First-principles data

[GFN1-xTB (tight binding)] bct Sn [I4/mmm], -1.2% biaxial strain in the (110) plane (remark: doubtful: it relaxed to a cell whose proportions differ from the given one's by over 8%): volume = 20.0 Å³/atom; vs experiment: unstrained Sn (I4/mmm): volume = 29.51 Å³/atom (diffraction)
[PET-OMat-S (machine-learned potential)] LiBeAs [P4/nmm, tetragonal]: volume = 14.5 Å³/atom; vs experiment: volume = 14.57 Å³/atom (diffraction)
[PET-OMat-S (machine-learned potential)] BaSrZr2O6 [P4/mmm], at 1.5 GPa: volume = 14.7 Å³/atom
[DFT (r2SCAN)] NbTiN2 [P-6m2, hexagonal]: volume = 10.3 Å³/atom